We ran PET-OMAD-S (machine-learned potential) on ilmenite cadmium titanium oxide and found that its volume is 11.7 Å³ per atom. In the lab, it shows a volume of 11.85 Å³/atom (diffraction). When monoclinic ZnCd5S5Se [P2] (uniaxial strain ∥ [001]: +3%) is calculated with r2SCAN meta-GGA, the volume is 25.0 Å³ per atom. When MgSiPAs [R3m] (-1.5% biaxial strain in the (0001) plane) is calculated with LAK, the volume is 22.3 Å³ per atom. We ran PET-OMat-S+D3(BJ) (machine-learned potential) on monoclinic Hg3S2Te [C2] (under biaxial strain of +3.6% in the (100) plane) and found that its volume is 27.3 Å³ per atom. When monoclinic Mo4Nb3 [C2/m] is calculated with DFT (PBE), the volume is 16.7 Å³ per atom. We ran DFT (PBE) on Hf3VO8 [P-4m2] and found that its volume is 10.9 Å³ per atom. When Zr2N [P42/mnm] is calculated with r2SCAN meta-GGA, the volume is 16.2 Å³ per atom. We ran MACE-MPA-0+D3(BJ) (machine-learned potential) on trigonal ordered MoSe1.5Te0.5 [P3m1] and found that its volume is 21.3 Å³ per atom. We ran DFT (PBE) on HfPtSi2 [Pmc21] and found that its volume is 16.6 Å³ per atom. We ran PET-OMAD-S+D3(BJ) (machine-learned potential) on tetragonal InScY2N4 [I4/mmm] (under biaxial strain of +2% in the (110) plane) and found that its volume is 13.2 Å³ per atom. When rhombohedral ZnCdSeTe [R3m] (under biaxial strain of -1.2% in the (10-10) plane) is calculated with MACE-MPA-0 (machine-learned potential), the volume is 29.7 Å³ per atom. When monoclinic GeSi2O6 [C2] (under biaxial strain of -0.75% in the (100) plane) is calculated with rigid-ion Morse (force field), the volume is 13.6 Å³ per atom. When tetragonal ordered Sn0.5Ge0.25Si0.25 [P-4m2] is calculated with r2SCAN+rVV10, the volume is 27.8 Å³ per atom. When orthorhombic Ru7Nb5TaTi [Amm2] (uniaxial strain ∥ [100]: +2%) is calculated with DFT (PBE), the volume is 15.9 Å³ per atom. We ran PBE+D3(BJ) on SnSSe [P3m1] and found that its volume is 23.9 Å³ per atom. We ran DFT (PBEsol) on TiTa2NbC4 [P2/m] (+1.5% biaxial strain in the (001) plane) and found that its volume is 10.9 Å³ per atom. When LaIn2N3 [P-3m1] (P-3m1 order with 17% unlike pairs) is calculated with r2SCAN+SOC, the volume is 14.5 Å³ per atom. When tetragonal SnHfSr2O6 [I4/m] (under biaxial strain of +3% in the (001) plane) is calculated with PET-OMat-S (machine-learned potential), the volume is 14.4 Å³ per atom. When Zn2NiO3 [P-3m1] (-3% biaxial strain in the (0001) plane) is calculated with PET-OMat-S (machine-learned potential), the volume is 9.6 Å³ per atom. When double perovskite cesium silver antimony chloride (uniaxial strain ∥ [001]: -3%) is calculated with DFT (PBE), the volume is 31.7 Å³ per atom. Experiment gives unstrained Cs2AgSbCl6 (Fm-3m) a volume of 30.32 Å³/atom (213 K, diffraction). We ran DFT (PBEsol) on rhombohedral ordered Ge0.25Si0.75C [R3m] (under 20 GPa) and found that its volume is 9.9 Å³ per atom. When PbMg2SeTe2 [Imm2] (+1% uniaxial strain along [010]) is calculated with BLYP+D3, the volume is 35.4 Å³ per atom. When chalcopyrite copper gallium selenide (under biaxial strain of +3% in the (001) plane) is calculated with DFT (PBE), the volume is 23.2 Å³ per atom. When unstrained CuGaSe2 (I-42d) is measured, the volume is 21.76 Å³/atom (293 K, diffraction). When HfZrW2P4 [Pmm2] (-1.5% biaxial strain in the (010) plane) is calculated with DFT (PBE), the volume is 16.0 Å³ per atom. When w-boron nitride (uniaxial strain ∥ [1-100]: +1%) is calculated with DFT (PBEsol), the volume is 6.0 Å³ per atom. In the lab, unstrained BN (F-43m) shows a volume of 5.91 Å³/atom (diffraction). When rhombohedral BiLiS3 [R-3c] is calculated with DFT (PBEsol), the volume is 21.6 Å³ per atom. We ran MACE-MPA-0 (machine-learned potential) on HfZr4CN4 [R-3m] (+3% biaxial strain in the (11-20) plane) and found that its volume is 12.8 Å³ per atom. We ran DFT (PBEsol) on rhombohedral ordered Ba0.5Ca0.5O [R-3m] and found that its volume is 24.3 Å³ per atom. When monoclinic Sn6C5 [C2/m] is calculated with DFT (PBEsol), the volume is 15.1 Å³ per atom. We ran PET-MAD-S 1.6 (machine-learned potential) on Ir2Au2Ga3Al3 [Pm] (-0.8% uniaxial strain along [001]) and found that its volume is 16.5 Å³ per atom. When trigonal GaIn5N6 [P3m1] is calculated with GFN1-xTB (tight binding), the volume is 16.6 Å³ per atom. We ran PBE+U on orthorhombic ordered Ti0.5Zr0.5O2 [Cmmm] and found that its volume is 12.0 Å³ per atom.